When Co4PtMn3 (R3m) is calculated with PBEsol (remark: doubtful), the computed band gap is 0.00 eV.
When CaCoRuGe2 (#119) is calculated with MACE-MPA-0 (machine-learned potential) (remark: without LO-TO splitting), the highest zone-center phonon frequency is 259 cm⁻¹.
We ran PBEsol on cesium manganese bromide (#194) (+1% biaxial strain in the (0001) plane) (remark: not the ground state) and found that its strain normal to the (0001) plane is -0.280 %.
When Ir2Pt5Ge3Si5 (#160) is calculated with r²SCAN, the density of states within about 0.4 eV of the Fermi level is 0.410 states/eV per atom.
We ran PBEsol on Ta7Li6 (#166) and found that its volume is 15.6 Å³ per atom.
We ran BLYP on PbZn4Te5 (#166) (at 4 GPa) and found that its density of states within about 0.2 eV of the Fermi level is 0.269 states/eV per atom.
We ran PBEsol on SrPtGa6 (#123) and found that its bulk modulus is 77 GPa.
When Li2Ga2SiS6 (Cc) is calculated with HSE06, the computed band gap is 3.66 eV.
We ran HSE12s+SOC on YCuPb (P63/mmc) and found that its volume is 22.8 Å³ per atom.
When Ir2CoPtSi2 (#156) is calculated with PBEsol, the formation energy is -0.44 eV per atom.
We ran PBEsol+DMFT on Sr3NiN3 (#63) and found that its largest lasting moment of a d shell in the paramagnet is 0.265 μB, its largest instantaneous moment of a d shell is 1.031 μB and its mass enhancement of the quasiparticles is 1.348.
We ran evGW@r2SCAN on Ba3V2O8 (R-3m) (+1% biaxial strain in the (0001) plane) and found that its computed band gap is 7.20 eV. In experiments on unstrained Ba3V2O8 (rhombohedral, R-3m), the optical gap is 4.0 eV (fundamental absorption boundary, optical absorption).
When SnH8 (#119) (at 1 GPa) is calculated with DD-RSH-CAM, the computed band gap is 8.60 eV.
We ran RPA@r2SCAN on Sc2TiC3 (P-3m1) and found that its formation energy is -0.49 eV per atom.
When Mn5Pt4Au (#123) (spins alternating (110) planes) is calculated with HSE06, the computed band gap is 0.00 eV.
When calcium fluoride (#225) (-0.5% uniaxial strain along [111]) is calculated with WC, the hole mass (harmonic mean over directions) is 1.964 m_e.
When YScTl2Se4 (#10) is calculated with vdW-DF-cx, the mean electron effective mass is 0.78 electron masses.
We ran OFR2 on bismuth monotelluride (#225) (+0.75% biaxial strain in the (001) plane) and found that its density of states within about 0.2 eV of the Fermi level is 0.801 states/eV per atom, its mean Fermi velocity is 11.56 10⁵ m/s, its energy relative to the unstrained cell is 1.634 meV/atom and its mean in-plane stress, positive in tension is 1.011 GPa.
We ran PBEsol on LiCd2GaS4 (#82) (+1.5% biaxial strain in the (001) plane) and found that its computed smallest direct gap is 1.779 eV.
We ran PBEsol on InGaAl2P2SbAs (Cm) (-3% biaxial strain in the (010) plane, other dimensions held) and found that its energy relative to the unstrained cell is 23.27 meV/atom and its mean in-plane stress, positive in tension is -5.427 GPa.
When Pt3TaTeSe7 (#6) is calculated with HSE06+D3(BJ), the computed band gap is 0.00 eV.
When HfTiSn4Al6 (#121) is calculated with PET-MAD-S 1.6 (machine-learned potential), the volume is 19.8 Å³ per atom.
When Zr3TiTa6Si8 (P1) is calculated with HSE06, the density of states within about 0.4 eV of the Fermi level is 0.285 states/eV per atom.
When YScZr6Cu4 (Amm2) is calculated with r2SCAN+D3(BJ)-ATM, the density of states within about 0.4 eV of the Fermi level is 0.895 states/eV per atom.
We ran mBJ on ordered Sn0.1Ge0.1Si0.8 (#44) (+2% uniaxial strain along [001]) and found that its computed band gap is 0.80 eV.
We ran vdW-DF3-opt1 on C5Cl2BrI2N (#14) and found that its hole mass (harmonic mean over directions) is 1.712 m_e.
When ZrGa2F8 (#12) is calculated with HSE06, the mean distance from the Zr site to its 6 nearest neighbours is 2.017 Å.
When Pb2SnSTe2 (I4/mmm) is calculated with r²SCAN, the volume is 31.8 Å³ per atom.
When CrAl2 (#62) (no spin) is calculated with SOGGA, the density of states within about 0.4 eV of the Fermi level is 0.933 states/eV per atom and the energy relative to the ferromagnetic start is 135.3 meV per Cr atom.
When ScSbSe3 (Cc) is calculated with PBEsol, the hole mass (harmonic mean over directions) is 0.412 m_e.
When CuHgScTe3 (Cm) is calculated with r²SCAN, the bulk modulus is 45 GPa.
When CuNbO3 (#12) (+1.5% uniaxial strain along [100]) is calculated with HSE06, the computed smallest direct gap is 2.428 eV, the energy relative to the unstrained cell is 0.641 meV/atom and the uniaxial stress, positive in tension is 1.279 GPa. When unstrained CuNbO3 (C2/m) is measured, the smallest direct gap is 2.09 eV (powder, diffuse reflectance).